DFT results

formula & symmetry & system & method & remark & volume [Å³ per atom] & experimental value \\
\hline
Ag2S & Cmcm, no. 63 & - & HSE06 & doubtful: it relaxed to a cell whose proportions differ from the given one's by over 8% & 22.4 & Ag2S (P21/c): volume 17.97 Å³/atom (diffraction) \\
Hg3STe2 & Cc, no. 9 & - & r2SCAN+D3(BJ)-ATM & - & 31.6 & - \\
ordered MgS0.5Te0.5 & I-42d, no. 122 & - & vdW-DF3-opt2 & - & 27.7 & - \\
CuIn2Cl4 & C2/m & - & rVV10 & - & 25.3 & - \\
ordered Sn0.4Si0.6 & Imm2, no. 44 & under 3 GPa & HSE06 & - & 24.5 & - \\
TaVSn2 & I4mm, no. 107 & under 1 GPa & r2SCAN & - & 20.6 & - \\
Rb4Li4Te3Se & I4mm & - & mBEEF & - & 31.2 & - \\
ordered Sn0.125Si0.875 & I-42m, no. 121 & - & r2SCAN & - & 21.6 & - \\